At the DFT (PBE) level, HfO$_{6}$Pb$_{2}$Ti (R3m, rhombohedral) shows a calculated band gap of 2.6 eV.
At the r2SCAN0 level, TiO2-II (Pbcn) (-1.5% uniaxial strain along [001], other dimensions held) shows a calculated band gap of 5.4 eV. Measurements on TiO2 (Pbcn) find a band gap of 3.18 eV (powder, nanostructure, valence-loss EELS and UV-VIS diffuse reflectance).
At the LAK level, GeSi2C2Sn (Imm2) shows a calculated band gap of 0.0 eV.
At the HSE06 hybrid DFT level, PZT 50/50 (Amm2, orthorhombic) shows a calculated band gap of 3.9 eV.
According to GLLB-SC, InN$_{3}$SiZn (Cc, monoclinic) has a calculated band gap of 2.8 eV.
At the GFN1-xTB (tight binding) level, SSe$_{3}$W$_{2}$ (Cm, monoclinic) (biaxial ε$_{∥}$ = +1.5%, (100) plane) shows a calculated band gap of 1.4 eV.
At the AM05 level, Ba$_{2}$O$_{9}$SrTi$_{3}$ (Cmmm, orthorhombic) (uniaxial strain ε = +1.2% along [100]) shows a calculated band gap of 1.7 eV.
At the DFT (PBE) level, Ba$_{2}$LaO$_{6}$Ta (R$\bar{3}$, rhombohedral) (biaxial ε$_{∥}$ = +1%, (0001) plane) shows a calculated band gap of 3.6 eV.
At the r2SCAN meta-GGA level, HfMoTe$_{4}$ (P$\bar{6}$m2, hexagonal) shows a calculated band gap of 0.0 eV.
At the DFT (PBEsol) level, Au$_{2}$CsGe$_{8}$Rb$_{5}$ (Pmm2, orthorhombic) (biaxial ε$_{∥}$ = -0.8%, (001) plane) shows a calculated band gap of 0.8 eV.
According to DFT (PBE), AuBr$_{6}$Cs$_{2}$In (Fm$\bar{3}$m, cubic) (cell parameters taken from Cs$_{2}$AgInBr$_{6}$) has a calculated band gap of 0.0 eV.
At the HSE06 hybrid DFT level, KCu3O2 (R-3m) (on the lattice of AgCu3O2) shows a calculated band gap of 3.6 eV.